Formula & Space group & System & experimental value & Method & Remark & Result \\
\hline
Fe2Co3Ag3 & P4mm & on the lattice of Fe2Co3Cu3 & - & DFT-LDA & - & magnetic moment per atom 1.13 μB/atom \\
Mn2AsP2 & P63/mmc & +2.25% biaxial strain in the (11-20) plane & - & rev-vdW-DF2 & - & V/N 13.3 Å^3/atom \\
Au10CdSn & C2 & -0.75% biaxial strain in the (001) plane & - & DFT (PBEsol) & - & a 9.926 Å; unit cell dimension b 5.107 Å; unit-cell edge length c 8.709 Å; calculated density 17.20 g/cm^3; average nearest-neighbor distance 2.877 Å; d$_{min}$(Cd–first shell) 2.881 Å \\
Ca1 H4 Rb2 & I4/mmm & -1% biaxial strain in the (110) plane & unstrained Ca1 H4 Rb2 (I4/mmm): volume 21.57 Å³/atom (diffraction) & r2SCAN meta-GGA & - & V/N 20.9 Å^3/atom \\
Rb2N2O3S3 & Pm & - & - & DFT (PBEsol) & - & average distance from the Rb site to the atoms in its nearest-neighbour shell 3.507 Å \\
Nb2 S2 Se1 Te1 & P3m1 & P3m1 order with 8% unlike pairs & - & PBE+D3(BJ) & - & DOS within ~0.4 eV of E$_{F}$ 0.699 states/eV per atom; energy relative to the P3m1 ordering with 23% unlike pairs -14.08 meV/atom \\
F1 Ta1 V1 & Cm & - & - & PET-OMAD-S (machine-learned potential) & - & V/N 13.4 Å^3/atom \\
Ge1 Pd2 Si1 & Pmm2 & - & - & DFT (PBEsol) & doubtful: it includes the strain energy of another functional's geometry & formation energy from the elements -0.36 eV atom⁻¹ \\
Ga4 O8 Si1 & C2/m & at 1.5 GPa & - & CHGNet 0.3.0 (machine-learned potential) & - & V/N 10.8 Å^3/atom \\
Al3 Eu1 Ga1 & I$\bar{4}$m2 & +2% biaxial strain in the (001) plane & - & DFT (PBEsol) & - & highest spin magnetic moment among all atomic sites 6.542 Bohr magnetons; strain energy E$_{s}$ 4.393 meV/atom; mean biaxial stress (tension positive) 1.706 GPa \\
C1 Ge3 & P$\bar{4}$m2 & - & - & GFN1-xTB (tight binding) & - & V/N 18.0 Å^3/atom \\
Al1 O8 V1 W2 & P2/c & - & - & PBE+U & - & highest spin magnetic moment among all atomic sites 1.880 Bohr magnetons \\
MgZnSSe & P3m1 & - & - & DFT-LDA & - & static dielectric constant κ 8.2 \\
Cd1 O3 Si1 & Imm2 & - & Cd1 O3 Si1 (P21/c): volume 12.62 Å³/atom (293 K, diffraction) & r2SCAN meta-GGA & - & V/N 9.7 Å^3/atom \\
Au2 Bi2 Cl2 N1 P1 & R3m & at 3 GPa & - & vdW-DF-C09 & - & DOS within ~0.2 eV of E$_{F}$ 0.332 states/eV per atom \\
F1 Mg1 N1 Zn1 & P$\bar{6}$m2 & - & - & SevenNet-0 (machine-learned potential) & - & V/N 12.4 Å^3/atom \\